Within r²SCAN, Be2SiP2Se (I-4m2) is found to have a shear modulus μ of 69 GPa and a Young's modulus (Y) of 167 GPa.

The (001) surface of Ba2CdAs2 (Pm) was studied in r²SCAN, where its surface energy equals 0.55 J/m^2.

In experiments on GaS (P63/mmc), the thermal conductivity is 10 W/(m K) (single crystal, in the basal plane, 295 K, steady-state heat flow). GaS (P2/m) (temperature: 300) was studied in Boltzmann equation in the hybrid HSE06, where its average κ$_{L}$ at 300 K (HSE06, BTE) equals 10.39 W m⁻¹ K⁻¹, its lattice thermal conductivity along the least conductive direction at 300 K (BTE, HSE06) equals 5.10 W m⁻¹ K⁻¹, its κ$_{L}$,max/κ$_{L}$,min at 300 K (HSE06, BTE) equals 3.40, its avg. phonon linewidth/frequency (300 K, BTE, HSE06) equals 0.91 % and its relative coherence contribution to the lattice thermal conductivity at 300 K (BTE, HSE06) equals 1.25 %.

Within r2SCAN+rVV10, tetragonal ZnIn$_{2}$SnAs$_{4}$(102) (I-42m) is found to have a surface energy of 0.75 J/m^2.

As measured, Y2W3O12 (Pbcn) has a density of 4.4 g/cm³. Within r²SCAN, Y2W3O12 (Pba2) is found to have a density ρ of 5.36 g/cm3, an energy relative to competing phases of 20 meV per atom and an E$_{coh}$ of 6.74 eV per atom.

Within r2SCAN+rVV10, tetragonal CdGa$_{2}$SnP$_{4}$(102) (I-42m) is found to have a surface energy of 0.90 J/m^2.

orthorhombic Bi$_{2}$O$_{2}$S (Pnnm) (wavelength: 193) was studied in HSE06 with independent particles, where its absorption coefficient α at λ = 193 nm from the HSE06 band structure equals 132.27 per μm and its electronic contribution to the relative permittivity from HSE06 bands at the independent-particle level equals 8.15.

The (110) surface of LiBiTe2 (I41/amd) was studied in r2SCAN+rVV10, where its surface energy equals 0.37 J/m^2.

Within r²SCAN, orthorhombic CdSc$_{2}$O$_{4}$ (Cmcm) is found to have an E$_{form}$ of -3.05 eV per atom.

Within r2SCAN+rVV10, tetragonal Al$_{2}$BiP (I-42d) is found to have a magnetic moment per atom of 0.00 μ_B/atom.

rhombohedral TlPb$_{2}$LaSnSe$_{5}$ (R3m) was studied in r²SCAN, where its calculated VBM–CBM gap equals 0.90 eV.

Within r²SCAN, cubic LiCo$_{2}$Si (Fm-3m) is found to have a volume per atom of 9.9 Å³/atom.

ZnGa2GeAs4 (I-4) (temperature: 300) was studied in r2SCAN+rVV10, where its κ$_{L}$,c(300 K) from DFT (r2SCAN) + phonon BTE equals 26.21 W m⁻¹ K⁻¹.

rhombohedral Ge$_{2}$AsSe (R-3m) was studied in GGA-PBEsol, where its volume per atom equals 20.0 Å³/atom.

monoclinic BS (C2/m) was studied in optB86b-vdW, where its magnetic moment per atom equals 0.00 μ_B/atom.

alpha-MnS (Fm-3m) (gap: G0W0, wavelength: 193, period: 100, width: 30, height: 150) was studied in Meep, on r2SCAN with the gap of VASP's G0W0@r2SCAN, where its wire-grid PER at 193 nm equals 34.6 dB and its transmittance of the wire-grid polariser at a wavelength of 193 nm equals 25 %.

Within r2SCAN, from the optical spectrum, orthorhombic Cu$_{7}$Ag (Pmmm) is found to have a plasma frequency of the conduction electrons of 8.58 eV.

Within HSE06+D3, hexagonal WSeS (P6$_{3}$mc) is found to have a magnetic moment per atom of 0.00 μ_B/atom.

Within r²SCAN, Lu5Zr2TiN8 (C2/m) is found to have a K$_{0}$ of 217 GPa.

Within GGA-PBEsol, cubic Au$_{3}$Hg (Pm-3m) is found to have a volume per atom of 17.8 Å³/atom.

Within r²SCAN, the (111) surface of TiW7 (P4/mmm) is found to have a work function Φ of 4.15 eV.

Experimentally, PtO2 (phase not stated) has a formation enthalpy of -134 kJ/mol (298 K). Within r²SCAN, PtO2 (Pbcn) is found to have an E$_{form}$ of -0.60 eV per atom.

NpNbO5 (C2/m) was studied in r²SCAN, where its magnetic moment per atom equals 0.00 μ_B/atom.

La3Ti2Ge4N11 (P4bm) was studied in r²SCAN, where its shear modulus μ equals 58 GPa and its Young's modulus (Y) equals 148 GPa.